DFT results

crystal; symmetry; system; functional; remark; result; lab value
Mg2GeO4; Imma; F on O's site, site 8h at 0 0.01 0.22, in the growth that favours it most; r2SCAN with HSE06 band edges; -; "formation energy in the +1 charge state with the Fermi level at the valence band maximum -2.65 eV; formation energy in the -1 charge state with the Fermi level at the valence band maximum 5.93 eV"; -
CaGa2S4 (calcium thiogallate); Fddd, orthorhombic; N incorporated on the S sublattice, Wyckoff site 32h, x = 0.0, y = 0.34, z = 0.5; r2SCAN with HSE06 band edges; -; "N_unpaired (q = 0) 1; N_unpaired (q = -1) 0.00"; -
Mg3Ga2Cl8; C2/m, monoclinic; -; r2SCAN+rVV10; -; "electron affinity E_EA of the free-standing monolayer 1.59 eV; overall nucleus-to-nucleus thickness of the 2D sheet 5.84 Å; repeat distance per layer in the bulk 7.04 Å; shortest interlayer contact 3.33 Å"; -
SrSc2S4; Pnma, orthorhombic; Mn incorporated on the Sc sublattice, 4c site (0.08, 0.25, 0.9); r2SCAN with HSE06 band edges; -; "charge-state transition level (+/0) referenced to the VBM 0.75 eV; charge-state transition level (+/0) under the CBM 1.58 eV; charge-state transition level (0/-) referenced to the VBM 1.06 eV; charge-state transition level (0/-) under the CBM 1.27 eV"; -
Sc2Se3 (scandium(III) selenide); C2/m, monoclinic; Co incorporated on the Sc sublattice, 4g (0, 0.33, 0); r2SCAN with HSE06 band edges; -; free-to-bound emission linewidth at 300 K (hole capture in charge state -2) 0.35 eV; -
Rb2CdCl4; I4/mmm; (101) surface, ending in half a plane of Cl over Rb, from the bulk band edges; HSE06; -; EA 2.52 eV; -
RbZn2(HPO4)(PO4); P-1, triclinic; (001) surface plane, H termination above O and PO; r2SCAN; -; isotropic surface stress f (tensile positive) 0.2 N/m; -
SrZnPF; P4/nmm, tetragonal; Zn vacancy, in the growth limit that most favours this defect; r2SCAN with HSE06 band edges; further charges may be stable; "formation energy in the +2 charge state with the Fermi level at the valence band maximum 1.82 eV; formation energy in the +1 charge state with the Fermi level at the valence band maximum 2.78 eV; formation energy in the 0 charge state with the Fermi level at the valence band maximum 1.85 eV; formation energy in the -2 charge state with the Fermi level at the valence band maximum 2.38 eV"; -
BaMn3(PO4)3; Imma; -; r2SCAN; -; cell volume per atom 12.8 Å3/atom; volume 12.76 Å³/atom (296 K, diffraction)
Nd(NH2SO3)3·2H2O; P-1; (01-1) surface, ending in O (out of HO) over H, H (out of HO) and HSO; r2SCAN+rVV10; 4f levels left out; "offset of occupied surface levels above the VB edge 0.45 eV; isotropic surface stress f (tensile positive) 0.1 N/m"; -
hexagonal ZrPt3; -; (10-10) surface plane, ZrPt termination above 4 Pt; r2SCAN; -; WF 4.68 eV; -
Ba5Ti4MoO15; Cmmm; -; r2SCAN; -; "nearest-neighbour Ti–O distance 1.99 Å; nearest-neighbour Mo–O distance 2.00 Å; nearest-neighbour Ba–O distance 2.79 Å"; -